{"formula": "monoclinic La4Sr3O9", "sg": "Cc, #9", "xc": "DFT (r2SCAN)", "lattice thermal conductivity along the a axis at room temperature from the Boltzmann transport equation with r2SCAN [W/m-K]": 2.44, "κ_lat,b (300 K, BTE, r2SCAN) [W/m-K]": 2.43, "lattice thermal conductivity κL in the c direction at room temperature from the phonon BTE with the r2SCAN functional [W/m-K]": 2.39, "phonon mean free path at 50% cumulative lattice thermal conductivity at room temperature (BTE, r2SCAN) [nm]": 23.6, "isotropic average of the lattice thermal conductivity tensor at room temperature without isotopic disorder (phonon Boltzmann equation, r2SCAN meta-GGA) [W/m-K]": 2.41, "Γ_4ph/Γ_total of heat-carrying phonons at room temperature (r2SCAN, BTE) [%]": 7.5}
{"formula": "monoclinic In2AgCsTe4", "sg": "C2/c, #15", "xc": "r2SCAN+rVV10", "lattice thermal conductivity along the a axis at room temperature from the Boltzmann transport equation with r2SCAN [W/m-K]": 0.43, "κ_lat,b (300 K, BTE, r2SCAN) [W/m-K]": 0.37, "lattice thermal conductivity κL in the c direction at room temperature from the phonon BTE with the r2SCAN functional [W/m-K]": 0.25, "phonon mean free path at 50% cumulative lattice thermal conductivity at room temperature (BTE, r2SCAN) [nm]": 14.9, "isotropic average of the lattice thermal conductivity tensor at room temperature without isotopic disorder (phonon Boltzmann equation, r2SCAN meta-GGA) [W/m-K]": 0.35, "Γ_4ph/Γ_total of heat-carrying phonons at room temperature (r2SCAN, BTE) [%]": 22.4}
{"formula": "monoclinic Si2Te3", "sg": "C2/c, #15", "xc": "r2SCAN+rVV10", "lattice thermal conductivity along the a axis at room temperature from the Boltzmann transport equation with r2SCAN [W/m-K]": 0.65, "κ_lat,b (300 K, BTE, r2SCAN) [W/m-K]": 0.73, "lattice thermal conductivity κL in the c direction at room temperature from the phonon BTE with the r2SCAN functional [W/m-K]": 6.48, "phonon mean free path at 50% cumulative lattice thermal conductivity at room temperature (BTE, r2SCAN) [nm]": 44.8, "isotropic average of the lattice thermal conductivity tensor at room temperature without isotopic disorder (phonon Boltzmann equation, r2SCAN meta-GGA) [W/m-K]": 2.70, "Γ_4ph/Γ_total of heat-carrying phonons at room temperature (r2SCAN, BTE) [%]": 16.0}
{"formula": "trigonal ZnGeTeO6", "sg": "P312, #149", "xc": "DFT (r2SCAN)", "lattice thermal conductivity along the a axis at room temperature from the Boltzmann transport equation with r2SCAN [W/m-K]": 8.81, "κ_lat,b (300 K, BTE, r2SCAN) [W/m-K]": 8.81, "lattice thermal conductivity κL in the c direction at room temperature from the phonon BTE with the r2SCAN functional [W/m-K]": 5.38, "phonon mean free path at 50% cumulative lattice thermal conductivity at room temperature (BTE, r2SCAN) [nm]": 26.4, "isotropic average of the lattice thermal conductivity tensor at room temperature without isotopic disorder (phonon Boltzmann equation, r2SCAN meta-GGA) [W/m-K]": 7.81, "Γ_4ph/Γ_total of heat-carrying phonons at room temperature (r2SCAN, BTE) [%]": 14.1}
{"formula": "PtSiS", "sg": "Pbca", "xc": "r2SCAN+rVV10", "lattice thermal conductivity along the a axis at room temperature from the Boltzmann transport equation with r2SCAN [W/m-K]": 33.64, "κ_lat,b (300 K, BTE, r2SCAN) [W/m-K]": 31.63, "lattice thermal conductivity κL in the c direction at room temperature from the phonon BTE with the r2SCAN functional [W/m-K]": 22.28, "phonon mean free path at 50% cumulative lattice thermal conductivity at room temperature (BTE, r2SCAN) [nm]": 204.9, "isotropic average of the lattice thermal conductivity tensor at room temperature without isotopic disorder (phonon Boltzmann equation, r2SCAN meta-GGA) [W/m-K]": 29.86, "Γ_4ph/Γ_total of heat-carrying phonons at room temperature (r2SCAN, BTE) [%]": 3.0}
{"formula": "hexagonal GaScO3", "sg": "P63cm, #185", "xc": "DFT (r2SCAN)", "lattice thermal conductivity along the a axis at room temperature from the Boltzmann transport equation with r2SCAN [W/m-K]": 12.85, "κ_lat,b (300 K, BTE, r2SCAN) [W/m-K]": 12.85, "lattice thermal conductivity κL in the c direction at room temperature from the phonon BTE with the r2SCAN functional [W/m-K]": 13.40, "phonon mean free path at 50% cumulative lattice thermal conductivity at room temperature (BTE, r2SCAN) [nm]": 58.4, "isotropic average of the lattice thermal conductivity tensor at room temperature without isotopic disorder (phonon Boltzmann equation, r2SCAN meta-GGA) [W/m-K]": 13.28, "Γ_4ph/Γ_total of heat-carrying phonons at room temperature (r2SCAN, BTE) [%]": 3.0}
{"formula": "chalcopyrite ZnSnP2", "sg": "I-42d", "xc": "DFT (r2SCAN)", "lattice thermal conductivity along the a axis at room temperature from the Boltzmann transport equation with r2SCAN [W/m-K]": 37.97, "κ_lat,b (300 K, BTE, r2SCAN) [W/m-K]": 37.97, "lattice thermal conductivity κL in the c direction at room temperature from the phonon BTE with the r2SCAN functional [W/m-K]": 38.88, "phonon mean free path at 50% cumulative lattice thermal conductivity at room temperature (BTE, r2SCAN) [nm]": 411.2, "isotropic average of the lattice thermal conductivity tensor at room temperature without isotopic disorder (phonon Boltzmann equation, r2SCAN meta-GGA) [W/m-K]": 43.74, "Γ_4ph/Γ_total of heat-carrying phonons at room temperature (r2SCAN, BTE) [%]": 14.2, "measured": "thermal conductivity = 4.2 W/(m K) (polycrystal, 300 K, flash thermal diffusivity)"}
{"formula": "Ga2SbP", "sg": "I-42d", "xc": "DFT (r2SCAN)", "lattice thermal conductivity along the a axis at room temperature from the Boltzmann transport equation with r2SCAN [W/m-K]": 28.56, "κ_lat,b (300 K, BTE, r2SCAN) [W/m-K]": 28.56, "lattice thermal conductivity κL in the c direction at room temperature from the phonon BTE with the r2SCAN functional [W/m-K]": 25.44, "phonon mean free path at 50% cumulative lattice thermal conductivity at room temperature (BTE, r2SCAN) [nm]": 295.5, "isotropic average of the lattice thermal conductivity tensor at room temperature without isotopic disorder (phonon Boltzmann equation, r2SCAN meta-GGA) [W/m-K]": 28.63, "four-phonon contribution to the total scattering rate of heat-carrying phonons at room temperature (r2SCAN) [%]": 14}